DFT results

Experimentally, Fe4NaSb12 (Im-3) has an ordered moment of 0.25 μB (for Fe). We ran GGA-PBE on filled skutterudite Fe4NaSb12 and found that its density of electronic states g(E) within roughly 0.4 eV on either side of the Fermi level is 0.632 states/eV per atom, its DOS spin polarization near EF is -68.46 % and its maximum spin magnetic moment on a single atom is 0.830 μB.

In experiments on LuFeO3 (P63cm), the ordered moment is 2.84 μB (for Fe, 6 K, neutron diffraction). We ran RPBE on LuFeO3 in P63cm and found that its density of electronic states g(E) within roughly 0.4 eV on either side of the Fermi level is 0.416 states/eV per atom, its DOS spin polarization near EF is 4.95 % and its maximum spin magnetic moment on a single atom is 3.759 μB.

We ran vdW-DF-cx on cubic PdSe2 (under biaxial strain of +4.5% in the (001) plane, other dimensions fixed) and found that its density of electronic states g(E) within roughly 0.4 eV on either side of the Fermi level is 0.600 states/eV per atom.

When CdMn5Se in P4/mmm is calculated with GGA-PBEsol, the density of electronic states g(E) within roughly 0.4 eV on either side of the Fermi level is 0.819 states/eV per atom and the maximum spin magnetic moment on a single atom is 3.167 μB.

When Al2RuLa3O9 in P4/mmm is calculated with GGA-PBE, the density of electronic states g(E) within roughly 0.4 eV on either side of the Fermi level is 0.186 states/eV per atom.

When Ta6AlSiC4 in P-6m2 is calculated with DFT-LDA, the density of electronic states g(E) within roughly 0.4 eV on either side of the Fermi level is 0.324 states/eV per atom.

When ordered Hf0.875Zr0.125C in C2/m (P = 10 GPa) is calculated with GGA-PBEsol, the density of electronic states g(E) within roughly 0.4 eV on either side of the Fermi level is 0.144 states/eV per atom.

We ran PBE+D3(BJ) on NbZrHf2S8 in P-3m1 and found that its density of electronic states g(E) within roughly 0.4 eV on either side of the Fermi level is 0.218 states/eV per atom.

We ran LDA (VWN) on Nb3WS8 in P-6m2 (remark: doubtful) and found that its density of electronic states g(E) within roughly 0.4 eV on either side of the Fermi level is 0.519 states/eV per atom.

When VHf2N3 in P-3m1 ((11-20) in-plane biaxial strain of -2.4%) is calculated with LAK, the density of electronic states g(E) within roughly 0.4 eV on either side of the Fermi level is 0.388 states/eV per atom.

When Hf4Ti3N7 in C2/m (+2% uniaxial strain along [010]) is calculated with GGA-PBEsol, the density of electronic states g(E) within roughly 0.4 eV on either side of the Fermi level is 0.377 states/eV per atom, the energy relative to the unstrained structure is 5.214 meV per atom and the axial stress under uniaxial loading (tensile positive) is 7.695 GPa.

We ran DFT-LDA on VCoSi in Pnma and found that its density of electronic states g(E) within roughly 0.4 eV on either side of the Fermi level is 0.807 states/eV per atom.